First-principles data

Q: What does DFT (r2SCAN) give for tetragonal MgLaLuO4 [I4mm]?
A: The density is 7.602 g/cm³, the mean distance to the nearest neighbour is 2.054 Å, the lattice constant a is 3.815 Å, the lattice constant c is 12.07 Å and the mean distance from the Lu site to its first shell of neighbours is 2.205 Å.

When La (Fm-3m) is measured, the volume is 37.03 Å³/atom (diffraction).
Task: estimate the DFT (PBEsol) result for cubic La [Im-3m].
Answer: volume 35.0 Å³ per atom

Q: What does DFT (LDA) give for TiNbAlC [P-3m1] (+2.4% uniaxial strain along [1-100])?
A: The lattice constant a is 3.098 Å, the lattice constant c is 13.56 Å, the density is 5.372 g/cm³, the mean distance to the nearest neighbour is 2.298 Å, the shortest distance from Nb to its first shell of neighbours is 2.150 Å and the longest distance from Nb to its first shell of neighbours is 2.170 Å.

Task: estimate the DFT (PBEsol) result for Hg2BrI [I4mm] (+1% biaxial strain in the (110) plane) (remark: without LO-TO splitting).
Answer: top optical phonon 190 cm⁻¹

Task: estimate the WC result for tetragonal SnTi3Se8 [P-4].
Answer: hole mass (harmonic mean over directions) 1.243 m_e

Task: estimate the optB88-vdW result for monoclinic Hf2Ta3CrC6 [Cm] (remark: doubtful: it includes the strain energy of another functional's geometry).
Answer: energy of formation -0.71 eV per atom

Task: estimate the PW91 result for CuPt-type In0.5Al0.5P (remark: doubtful: it includes the strain energy of another functional's geometry).
Answer: energy of formation -0.43 eV per atom

Q: What does rVV10 give for α-PbO [P4/nmm]?
A: The mean electron mass is 0.25 electron masses.

Q: What does DFT (PBE) give for orthorhombic VSeO5 [Pnma]?
A: The largest spin moment on one atom is 0.767 μB.

Task: estimate the SevenNet-l3i5+D3(BJ) (machine-learned potential) result for GaAl2Sb3 [Cc].
Answer: volume 28.8 Å³ per atom

Task: estimate the MACE-MPA-0+D3(BJ) (machine-learned potential) result for monoclinic MgCdZnO3 [P21] (+3% biaxial strain in the (001) plane).
Answer: energy relative to the unstrained cell 7.720 meV/atom and mean in-plane stress, positive in tension 2.687 GPa

Q: What does DFT (r2SCAN) give for orthorhombic ordered Ta0.5Nb0.5P [Imm2] (-2% biaxial strain in the (010) plane)?
A: The volume is 15.5 Å³ per atom.

Task: estimate the rev-vdW-DF2 result for SnZnS2 [Pm] (-3% biaxial strain in the (010) plane).
Answer: longest distance from S to its first shell of neighbours 2.301 Å and strain normal to the (010) plane 1.465 %

Q: What does DFT (LDA) give for CoAl4 [I4/m] (+0.8% uniaxial strain along [001])?
A: The density of states within about 0.2 eV of the Fermi level is 0.475 states/eV per atom.

Task: estimate the DFT (PBE) result for trigonal Ga2Al2N3As [P3m1] (+2% uniaxial strain along [11-20], other dimensions held).
Answer: calculated band gap 0.00 eV

Q: What does HSE03 give for double perovskite Ba2CoMoO6 (at 10 GPa)?
A: The net moment is 0.30 μB per atom.